Mg<sub>2</sub>PN<sub>3</sub> [Cmc2<sub>1</sub>, No. 36], +0.5% uniaxial strain along [001] / r²SCAN+D3(BJ) / ΔE vs. the undeformed cell 0.128 meV per atom / applied uniaxial stress (σ > 0 for tension) 0.771 GPa
AlB2-type TiB2 [P6/mmm], -0.75% uniaxial strain along [11-20] / PBEsol / D(E) averaged from about 0.2 eV below to about 0.2 eV above E<sub>F</sub> 0.129 states/eV per atom / ΔE vs. the undeformed cell 0.970 meV per atom / applied uniaxial stress (σ > 0 for tension) -4.967 GPa
RbYIn<sub>2</sub>Cl<sub>6</sub> [R3, No. 146] / r2SCAN / elastic modulus C<sub>44</sub> 4.58 GPa
AgLi<sub>2</sub>PS<sub>4</sub> [I-42m, No. 121] / r2SCAN / calculated direct band gap 2.993 eV
RbSnAs [P3m1, No. 156] / LMBJ / electron effective mass m* 0.14 m₀
W<sub>5</sub>Au [Cmmm, No. 65], on the lattice of Ta5Au / PET-MAD-S 1.6 (machine-learned potential) / lowest optical-branch frequency at the BZ center (negative for an imaginary mode) 46.83 1/cm
Ba<sub>2</sub>SCl<sub>2</sub> [P-3m1, No. 164] / PET-OMat-S+D3(BJ) (machine-learned potential) / K<sub>0</sub> 34 GPa
B2 TiRu [Pm-3m, No. 221], -3% uniaxial strain along [111] / SevenNet-l3i5 (machine-learned potential) (remark: without LO-TO splitting) / top zone-centre optical mode 194 1/cm
MgZrCo [Cmcm, No. 63], at 3 GPa / HSE06 / calculated band gap E<sub>g</sub> 0.0 eV
SrRh2P2 [P3221] / PBEsol (remark: without LO-TO splitting) / top zone-centre optical mode 460 1/cm
ordered Ga<sub>0.4</sub>Al<sub>0.6</sub>P [R3m, No. 160] / SG4 / V/N 20 A^3/atom
CdS [R3m, No. 160], +2.25% biaxial strain in the (0001) plane / MACE-MPA-0 (machine-learned potential) (remark: without LO-TO splitting) / top zone-centre optical mode 265 1/cm [observed: CdS (F-43m): highest zone-centre phonon = 246 cm⁻¹ (film, 4.1 nm, 100 K, in situ resonant Raman)]